Calculated properties

SevenNet-l3i5 (machine-learned potential) gives Sn2GeC9 (P3m1, no. 156) (remark: without LO-TO splitting) a highest-frequency Γ mode without LO–TO splitting of 1181 cm⁻¹.
r2SCAN+SOC predicts that HfAgSn (P63mc, no. 186) has a formation energy per atom of -0.1 eV atom⁻¹.
HSE06 predicts that InTe (Fm-3m) has a density of states N(E) averaged over approximately EF ± 0.2 eV of 0.438 states/eV per atom and a mean Fermi velocity ⟨vF⟩ of 10.48 10⁵ m/s.
B3LYP predicts that Ga3AlNAs3 (Pm, no. 6) (biaxially strained by +0.5% in the (001) plane) has a mean atomic volume of 20 Å^3/atom.
SOGGA gives Ra2TeF2 (I4/mmm) a mean atomic volume of 28 Å^3/atom.
B3LYP+SOC gives Ba4Y3LuO10 (Cm, no. 8) a theoretical energy gap of 4.4 eV.
HSE06 predicts that Cu3Ni (I4/mmm, no. 139) has a mean atomic volume of 12 Å^3/atom.
r2SCAN-L predicts that Ga4SiGeTe2 (I-4, no. 82) has a formation energy per atom of -0.2 eV atom⁻¹.
PET-OMAD-S (machine-learned potential) gives In2Ga3As2Sb3 (R3m) a single-crystal elastic constant C44 of 21.81 GPa, a polycrystalline Poisson's ratio ν (Hill average) of 0.285, an empirically estimated Vickers hardness of 3.660 GPa, a polycrystalline P-wave velocity of 3.806 km s⁻¹, a polycrystalline transverse sound velocity of 2.087 km s⁻¹ and a Debye temperature from elastic wave velocities of 226.9 K.
PBEsol predicts that Nb2Ti2GeSi (P4mm, no. 99) has a mean atomic volume of 16 Å^3/atom.
r2SCAN gives NiAs-type MgTe (remark: without LO-TO splitting) a highest-frequency Γ mode without LO–TO splitting of 309 cm⁻¹.
HSE06@PBE gives Rb2HgO2 (I4/mmm) (-2% biaxial strain in the (110) plane) a theoretical min. direct gap of 3.750 eV.
DD-r2SCANH predicts that Cd5SSeTe3 (R3m, no. 160) (+0.8% [0001] uniaxial strain) has a theoretical min. direct gap of 1.263 eV.
HSE06 gives MnRh2Ga (Fm-3m) (+1.5% uniaxial strain along [001], other dimensions held) a density of states N(E) averaged over approximately EF ± 0.2 eV of 0.261 states/eV per atom, a spin polarization P close to the Fermi level of -0.04 %, a largest local magnetic moment (spin contribution) of 4.242 Bohr magnetons, an energy relative to the unstrained structure of 2.696 meV per atom and a uniaxial stress (tension positive) of 4.058 GPa.
PET-OMat-S (machine-learned potential) gives Sn3Ge5 (I-42m, no. 121) a mean atomic volume of 23 Å^3/atom.
PBEsol gives TaNbGeSi3 (P4mm) a density of states N(E) averaged over approximately EF ± 0.4 eV of 0.301 states/eV per atom and a highest zone-center phonon frequency of the computed cell of 347.5 cm⁻¹.
PET-OMat-S (machine-learned potential) gives Zr2PdSi2 (Immm, no. 71) a bulk modulus B of 141 GPa.
PBEsol predicts that half-Heusler YNiSb has a mean atomic volume of 21 Å^3/atom. In experiments on it, the volume is 20.96 Å³/atom (diffraction).
PET-MAD-S 1.6 (machine-learned potential) predicts that Cd4S3Te (Amm2, no. 38) has a mean atomic volume of 28 Å^3/atom.
PBEsol predicts that antiperovskite Ca3NSb (under 1.5 GPa) has a mean atomic volume of 22 Å^3/atom. As measured, Ca3NSb (Pm-3m) at ambient pressure has a volume of 22.87 Å³/atom (diffraction).
PBEsol predicts that BeCd2Zn3Te6 (P3m1, no. 156) (remark: doubtful) has an average high-frequency dielectric constant of 8.829 and a long-wavelength index of refraction (isotropic average) of 2.971.
PBEsol gives Cs2PoBr5Cl (I4mm, no. 107) a formation energy per atom of -1.3 eV atom⁻¹.
HISS gives Zn2VO4 (C2/m, no. 12) a mean atomic volume of 11 Å^3/atom.
r2SCAN gives Ag2GeMoN4 (I-4, no. 82) a conduction-band effective mass of 0.68 m₀.